Computed values

## VInPF6 [No. 143]
PBEsol+SOC results
magnetization M: 0.33 μB per atom

## TiCoGe [P-62m], +1.2% biaxial strain in the (0001) plane
BEEF-vdW results
magnetization M: 0.17 μB per atom

## Heusler MnNi2Sb [Fm-3m]
HSE06 results
magnetization M: 1.14 μB per atom
measured: saturation moment per atom 0.8175 μB (low-temperature magnetization)

## Sr2Li2CoO2S2 [No. 139], [001] axis strained uniaxially by -0.75%
LDA results
magnetization M: 0.20 μB per atom

## IrWO4 [I41md]
AM05 results
magnetization M: 0.00 μB per atom

## FeMn2CoAl2 [No. 139]
PBEsol results
magnetization M: 0.83 μB per atom

## FeCo2PdN [No. 123]
optB86b-vdW results
magnetization M: 1.20 μB per atom

## CoV [No. 221]
PBEsol results
magnetization M: 0.91 μB per atom

## Mo2Co3Cu [No. 187]
r²SCAN results
remark: doubtful: two programs disagree under PBEsol
magnetization M: 0.68 μB per atom

## RhCo2Al3 [No. 123]
PBEsol results
magnetization M: 0.03 μB per atom

## MnNi2Al [No. 225]
LDA results
magnetization M: 0.99 μB per atom

## Ba2SrRuO6 [No. 87], (001)-plane biaxial strain: -1.5%, cell clamped out of plane
r2SCAN+D3(BJ) results
remark: not the ground state
magnetization M: 0.20 μB per atom

## Y6AlCr2N3 [No. 12]
r²SCAN results
remark: not the ground state
magnetization M: 0.55 μB per atom

## InCdVBr6 [P312], on the lattice of InMnVBr6
PBEsol results
magnetization M: 0.22 μB per atom

## Li3TbBi2 [No. 164]
HSE06 results
magnetization M: 1.00 μB per atom

## FeCo2PtB2 [Fmm2]
PBEsol results
magnetization M: 0.69 μB per atom

## Heusler Co2MnGa [No. 225], [111] axis strained uniaxially by +4.5%
HSE06 results
magnetization M: 1.89 μB per atom
measured: unstrained Co2MnGa (L21, Fm-3m): saturation moment per atom 1.01 μB (spontaneous magnetisation at 4.2 or 5 K)

## τ-manganese aluminum [No. 123]
LDA results
remark: doubtful: it relaxed to a cell whose proportions differ from the given one's by over 8%
magnetization M: 1.03 μB per atom

## FeNi2S4 [C2/m], on the lattice of FeNi2Se4
HSE06 results
remark: doubtful
magnetization M: 0.29 μB per atom

## ReFe2In [Fm-3m]
LDA results
magnetization M: 0.47 μB per atom

## GdGaO3 [R-3c], on the lattice of GdAlO3
r²SCAN results
magnetization M: 1.40 μB per atom

## TiCrNiAl [No. 216], [001] axis strained uniaxially by +1.2%
PBEsol results
magnetization M: 0.27 μB per atom

## RuTiAl [No. 107], +4.5% shear deformation between [110] and [001]
HSE12 results
magnetization M: 0.33 μB per atom

## Ba2VSbO6 [Fm-3m]
r2SCAN-L results
magnetization M: 0.20 μB per atom